- Cu2CsIBr2 (No. 6): r2SCAN+rVV10 atomic volume 29.8 Å^3/atom
- Ag3SbS3 (P63): r2SCAN+rVV10 atomic volume 23.5 Å^3/atom [observed: Ag3SbS3 (R3c): volume 21.94 Å³/atom (diffraction)]
- hexagonal InNi2 (No. 194): r²SCAN atomic volume 13.6 Å^3/atom [observed: volume 12.97 Å³/atom (diffraction)]
- Co5Ca3O10 (No. 8): r2SCAN+U atomic volume 10.8 Å^3/atom